{"formula": "InGaAl2O6", "sg": "R3, no. 146", "case": "+2% strain applied along the [0001] axis", "xc": "HSE06@PBE", "calculated smallest direct gap [eV]": 5.069}
{"formula": "RbSnBr3", "sg": "Pm-3m, no. 221", "xc": "GW (G0W0 from PBE)", "calculated smallest direct gap [eV]": 1.245}
{"formula": "4H-SiC", "sg": "P63mc", "xc": "HSE06", "calculated smallest direct gap [eV]": 4.522, "observed": "SiC (3C, F-43m): smallest direct gap = 6.0 eV (298 K)"}
{"formula": "Zn2HfGeO6", "sg": "R3", "xc": "revPBE", "calculated smallest direct gap [eV]": 3.143}
{"formula": "Ga2PAs", "sg": "Cmm2, no. 35", "case": "-1% strain applied along the [100] axis", "xc": "HSE06@PBE", "calculated smallest direct gap [eV]": 1.961, "observed": "GaP0.5As0.5 (alloy, F-43m): smallest direct gap = 2.04 eV (polycrystal, 1e+17 carriers per cm³, 300 K, electroreflectance)"}
{"formula": "2H-GaAgO2", "sg": "P63/mmc", "xc": "GGA-PBE", "calculated smallest direct gap [eV]": 1.643, "observed": "GaAgO2 (β, cristobalite structure, Pna21): band gap = 2.18 eV"}
{"formula": "In3GaO6", "sg": "R3, no. 146", "case": "(0001) biaxial strain, ε_∥ = +2%, ε_⊥ = 0", "xc": "r²SCAN", "calculated smallest direct gap [eV]": 1.826}
{"formula": "MgZnGe2O6", "sg": "R3, no. 146", "xc": "GW (G0W0 from PBE)", "calculated smallest direct gap [eV]": 5.535}
{"formula": "Al5P3As2", "sg": "I-4m2, no. 119", "case": "fixed Ga5P3As2 cell", "xc": "HSE06", "calculated smallest direct gap [eV]": 2.350}
{"formula": "Nb2O5", "sg": "Pbam, no. 55", "case": "+1% strain applied along the [010] axis", "xc": "HSE06", "calculated smallest direct gap [eV]": 4.074, "observed": "unstrained Nb2O5 (orthorhombic T-phase, Pbam): band gap = 3.42 eV (powder, UV-vis spectroscopy)"}
{"formula": "Hf2TiS6", "sg": "C2/m", "case": "-1% biaxial strain in the (001) plane", "xc": "r²SCAN+D3(BJ)", "calculated smallest direct gap [eV]": 0.829}
{"formula": "Be2Hg3Zn3S8", "sg": "P3m1", "xc": "PW91", "calculated smallest direct gap [eV]": 0.276}
{"formula": "TiSiO4", "sg": "P-6m2, no. 187", "case": "+1% strain applied along the [11-20] axis", "xc": "GLLB-SC", "calculated smallest direct gap [eV]": 6.287}
{"formula": "BaPbSn2F8", "case": "sheet, +3% biaxial strain in its plane", "xc": "HSE06", "calculated smallest direct gap [eV]": 5.484}
{"formula": "rutile HfO2", "sg": "P42/mnm", "xc": "GGA-PBEsol", "calculated smallest direct gap [eV]": 3.886, "observed": "HfO2 (monoclinic, P21/c): smallest direct gap = 5.61 eV (powder, 300 K, diffuse reflectance)"}
{"formula": "NaCl-type CaSe", "xc": "HSE06@PBE", "calculated smallest direct gap [eV]": 4.181, "observed": "smallest direct gap = 4.9 eV (NaCl type, single crystal, 2 K, direct gap at X point)"}
{"formula": "ZrTiO4", "sg": "Cm", "case": "+3% biaxial strain in the (001) plane", "xc": "revTPSS", "calculated smallest direct gap [eV]": 2.783, "observed": "unstrained ZrTiO4 (alloy, Pbcn): band gap = 3.65 eV (diffuse reflectance at room temperature)"}
{"formula": "AlIn2GaO6", "sg": "R3, no. 146", "case": "fixed ScIn2GaO6 cell", "xc": "PBE0", "calculated smallest direct gap [eV]": 3.688}
{"formula": "LiCa3MgB3N6", "sg": "R-3m, no. 166", "case": "(0001) in-plane biaxial strain of +3.6%", "xc": "r²SCAN+D3(BJ)-ATM", "calculated smallest direct gap [eV]": 3.001}
{"formula": "orthorhombic SiS2", "sg": "Ibam", "xc": "GW (G0W0 from PBE)", "calculated smallest direct gap [eV]": 5.008}
{"formula": "Sr2AlNbO6", "sg": "P4/mmm, no. 123", "case": "+0.75% strain applied along the [100] axis", "xc": "GGA-PBE", "calculated smallest direct gap [eV]": 1.005}
{"formula": "CdZnSSe", "sg": "P3m1", "case": "-3.6% uniaxial strain along [0001]", "xc": "HSE06@PBE", "calculated smallest direct gap [eV]": 2.402, "observed": "Cd0.5Zn0.5S0.5Se0.5 (wurtzite, P63mc): band gap = 2.43 eV (film, 300 K, optical transmission)"}
{"formula": "BaSb2Te4", "case": "sheet", "xc": "GGA-PBEsol", "calculated smallest direct gap [eV]": 1.199}
{"formula": "Hf3N4", "sg": "I-43d, no. 220", "xc": "r²SCAN", "calculated smallest direct gap [eV]": 2.305, "observed": "Hf3N4 (cubic (c-Hf3N4), I-43d): band gap = 1.8 eV"}
{"formula": "Hf2SnSiO8", "sg": "Pmmm", "xc": "PBE0@PBE", "calculated smallest direct gap [eV]": 4.638}
{"formula": "ZrCl4", "sg": "P2/c", "case": "-4.5% uniaxial strain along [010], other dimensions held", "xc": "PBE0@PBE", "calculated smallest direct gap [eV]": 5.789}
{"formula": "InAl2Sb2As", "sg": "P3m1, no. 156", "xc": "PBEsol0", "calculated smallest direct gap [eV]": 1.591}
{"formula": "scheelite HfGeO4", "case": "at 10 GPa", "xc": "LAK", "calculated smallest direct gap [eV]": 5.415}
{"formula": "LuGaPAs", "sg": "Pmm2, no. 25", "case": "(010) in-plane biaxial strain of -1.6%", "xc": "GGA-PBEsol", "remark": "doubtful: the gap is so narrow that the bands may be crossed or inverted", "calculated smallest direct gap [eV]": 0.594}
{"formula": "BaTiO3", "sg": "Amm2", "xc": "HSE06", "calculated smallest direct gap [eV]": 3.992, "observed": "BaTiO3 (tetragonal, P4mm): smallest direct gap = 3.13 eV (single crystal, 298 K, from k^2 extrapolation, optical absorption edge)"}
{"formula": "AlGaN2", "sg": "P3m1", "case": "-1% uniaxial strain along [1-100]", "xc": "PBE0@PBE", "calculated smallest direct gap [eV]": 4.624}
{"formula": "CdZn2Ga2O6", "sg": "R3m, no. 160", "xc": "HSE06", "calculated smallest direct gap [eV]": 1.918}